Task: estimate the HSE06 result for Co<sub>3</sub>PdNi<sub>2</sub> (Amm2).
Answer: mean density of states in a window of roughly ±0.2 eV centred on E<sub>F</sub> 0.344 states/eV per atom, spin polarization ratio near the Fermi energy -39.74 % and highest spin moment of any atom 2.246 Bohr magnetons

Task: estimate the PBEsol result for WFe<sub>2</sub>Pt (I-4m2).
Answer: mean density of states in a window of roughly ±0.2 eV centred on E<sub>F</sub> 0.806 states/eV per atom, mean magnitude of the group velocity on the Fermi surface 3.489 10⁵ m/s, spin polarization ratio near the Fermi energy -32.32 %, highest spin moment of any atom 1.962 Bohr magnetons, magnetocrystalline anisotropy energy (MAE, easy axis positive) 0.051 meV per atom and magnetocrystalline anisotropy energy per unit volume (positive values favor an easy axis) 0.628 MJ/m³

Q: What does PET-OMAD-S (machine-learned potential) give for NaZnSeH (R-3m)?
A: The Voigt–Reuss–Hill shear modulus is 19.13 GPa, the Hill Young's modulus E<sub>H</sub> is 48.27 GPa, the single-crystal elastic constant C11 is 76.13 GPa, the single-crystal elastic constant C12 is 27.41 GPa, the single-crystal elastic constant C13 is 19.71 GPa and the single-crystal elastic constant C33 is 38.27 GPa.

Q: What does PBEsol give for CuZnAs (P6<sub>3</sub>mc) (-1.5% (11-20) biaxial strain)?
A: The cell volume per atom is 17 A^3/atom.

Task: estimate the PBEsol result for Cu<sub>4</sub>Al<sub>3</sub> (R3).
Answer: cell volume per atom 13 A^3/atom

Task: estimate the PBEsol+SOC result for BaScIrO<sub>6</sub> (P312).
Answer: mean density of states in a window of roughly ±0.2 eV centred on E<sub>F</sub> 0.742 states/eV per atom, highest spin moment of any atom 0.394 Bohr magnetons and largest orbital moment magnitude on any atom 0.107 Bohr magnetons

Q: What does PBEsol give for Sc3SnO2 (P63/mmc)?
A: The cell volume per atom is 14 A^3/atom.

Task: estimate the DD-RSH-CAM result for elemental nitrogen (N) (C2/m).
Answer: calculated energy gap 15.4 eV
In experiments on N2 (Pa-3), the optical gap is 8.5 eV (film, 6 K, VUV absorption).

Task: estimate the r2SCAN result for PdAuSn6 (R-3).
Answer: E<sub>f</sub> -0.1 eV per atom

Task: estimate the PBEsol result for HfTiGe (P4/nmm) (+3% biaxial strain in the (110) plane).
Answer: mean density of states in a window of roughly ±0.2 eV centred on E<sub>F</sub> 0.774 states/eV per atom, ΔE vs. the undeformed cell 28.19 meV per atom and average in-plane normal stress (+ tensile, − compressive) 8.498 GPa

Q: What does r2SCAN give for CdHfF<sub>6</sub> (P4/mmm) (-1.5% (001) biaxial strain)?
A: The ε<sub>⊥</sub> (normal to the (001) plane) is 0.369 %.

Q: What does PBEsol give for In<sub>2</sub>Al<sub>6</sub>Sb<sub>5</sub>As<sub>3</sub> (P3m1) (-1% (0001) biaxial strain)?
A: The cell volume per atom is 28 A^3/atom.